monoclinic AuCrTe2 (space group Cm), same cell size and shape as AgCrTe2 / DFT-PBEsol / net spin moment: 0.00 Bohr magnetons per atom
monoclinic ScSbSe3 (space group P21/m), (001) in-plane biaxial strain of +1.6% / DD-r2SCANH / calculated E_gap: 1.31 eV
tetragonal KBaAgHfS4 (space group P-42c) / MS1 / median photon energy of the optical transitions: 6.028 eV
orthorhombic Ta3N5 (space group Cmcm), [100] axis strained uniaxially by +1.5% / DFT-PBEsol / average volume per atom: 12.8 Å3/atom [experiment: unstrained Ta3N5 (Cmcm): volume = 12.82 Å³/atom (diffraction)]
tetragonal BaMn2As2O (space group P4/mmm), all spins aligned parallel / DFT-HSE06 / calculated E_gap: 0.00 eV
trigonal Cu5Pt7 (space group P3m1) / BLYP / electronic density of states near the Fermi level (within about 0.4 eV): 0.774 states/eV per atom
monoclinic Mg6Te5Se (space group C2/m) / DFT-r2SCAN (remark: doubtful) / conduction-band effective mass: 0.24 m0
zircon LuVO4 / DFT-r2SCAN (remark: doubtful) / orientationally averaged effective hole mass (harmonic average): 6.454 m0
Cd5Cu (space group Cmmm) / WC (remark: doubtful: it includes the strain energy of another functional's geometry) / E − E(P4/mmm): 22.53 meV atom⁻¹
tetragonal Nd2AlNO3 (space group I4mm) / DFT-HSE06 / calculated E_gap: 2.11 eV
Hf3Fe4Al (space group R-3m) / PET-OMat-S (machine-learned potential) / average volume per atom: 14.5 Å3/atom
B2PAs (space group Cm) / evGW0@r2SCAN / calculated direct gap E_g,dir: 2.124 eV
monoclinic Zr2Ir2Al3Ga (space group Cm) / DFT-PBEsol / electronic density of states near the Fermi level (within about 0.2 eV): 0.501 states/eV per atom
AlAsSe (space group P21/m) / r2SCAN+D3(BJ) / orientationally averaged effective hole mass (harmonic average): 0.797 m0
orthorhombic Hg2ZnTe3 (space group Immm) / DFT (LDA) (remark: doubtful: it includes the strain energy of another functional's geometry) / ΔE_f: -0.09 eV/atom
monoclinic C6H5NO3 (space group P21/m), 1 GPa / r2SCAN+D3(BJ)-ATM / conduction-band effective mass: 1.90 m0
triclinic TeSe (space group P1), [100] axis strained uniaxially by -0.5% / HSE06+D3 / a-axis length: 4.414 angstrom / length of lattice vector b: 4.521 angstrom / cell length c: 10.71 angstrom / ρ: 5.457 g/cc / nearest-neighbor distance averaged over all atoms: 2.509 angstrom / shortest bond length from Se to its first coordination sphere: 2.375 angstrom
tetragonal CaTiPt6 (space group P4/mmm) / PET-OMat-S (machine-learned potential) / ΔE_f: -0.75 eV/atom
orthorhombic Hf2ZrGeO8 (space group Cmmm) / r2SCAN+rVV10 (remark: doubtful: it includes the strain energy of another functional's geometry) / ΔE_f: -3.35 eV/atom
tetragonal V5Se2 (space group I4/mmm), same cell size and shape as Nb5Se2 / optPBE-vdW / electronic density of states near the Fermi level (within about 0.2 eV): 1.266 states/eV per atom
monoclinic Bi2S3O10 (space group C2/c), same cell size and shape as Bi2Se3O10 / DFT-r2SCAN (remark: doubtful) / orientationally averaged effective hole mass (harmonic average): 3.700 m0
orthorhombic YCoIr4 (space group Cmmm), 10 GPa / SCAN / calculated E_gap: 0.00 eV
cubic PtFe15 (space group Pm-3m) / TM / net spin moment: 2.28 Bohr magnetons per atom
rhombohedral CoPtGeSi3 (space group R3m) / MACE-MPA-0 (machine-learned potential) / G_Hill: 41.61 GPa / Hill Young's modulus E_H: 114.6 GPa / elastic stiffness c11: 197.3 GPa / elastic stiffness c12: 115.4 GPa / elastic stiffness c13: 137.8 GPa / elastic stiffness c33: 246.6 GPa